Calculated properties

When TaReO6 (space group R3) is calculated with r2SCAN meta-GGA, the high-frequency dielectric constant is 6.06, the min. optical phonon freq. is 53 cm⁻¹, the highest phonon frequency at Γ with the non-analytical term correction is 1049 cm⁻¹ and the spectral width with ε′ < 0 between 770 and 1250 cm⁻¹ is 157 cm⁻¹. When NaReP2 (space group #194) is calculated with r2SCAN+rVV10, the density is 6.66 g/cm³, the signed distance to the hull of all other phases (positive above) is -14 meV atom⁻¹ and the cohesive energy (E_coh) is 4.53 eV per atom. We ran time-dependent LDA on Mo3Tc (space group #225) and found that its TDDFT principal electron energy-loss peak position is 25.2 eV. When SrRuH8 (space group #68) is calculated with r2SCAN meta-GGA, the density is 3.53 g/cm³, the signed distance to the hull of all other phases (positive above) is 20 meV atom⁻¹ and the cohesive energy (E_coh) is 2.97 eV per atom. When BaPd2Al2 (space group #139) (wavelength: 633, thickness: 10) is calculated with PBEsol, from the optical spectrum, the Drude plasma energy ħω_p is 5.13 eV. When LiSrSnGe (space group #63) is calculated with DFT (PBEsol), the 300 K nanowire resistivity for a square cross section 8 nm on a side is 32.8 μΩ cm. We ran DD-r2SCANH with spin-orbit coupling on TlGeSbO6 (space group #149) and found that its calculated band gap is 2.96 eV. We ran r2SCAN meta-GGA on ordered K2Se0.5S0.5 (space group #123) (gap: G0W0, wavelength: 589, thickness: 500) and found that its calculated Kane energy at the minimum direct band gap is 0.20 eV. When AgIO4 (I41/a) is measured, the volume is 14.51 Å³/atom (diffraction). When scheelite-type silver periodate is calculated with r2SCAN+D4, the volume is 14.0 Å³ per atom. When AgO (silver(II) oxide) (space group #15) is calculated with r2SCAN+rVV10, the net spin moment is 0.00 μB per atom. When InNbF6 (space group #148) is calculated with r2SCAN+rVV10, the ΔHf is -3.04 eV per atom. We ran r2SCANh on LiSr2MnH6 (space group #225) and found that its calculated band gap is 2.83 eV.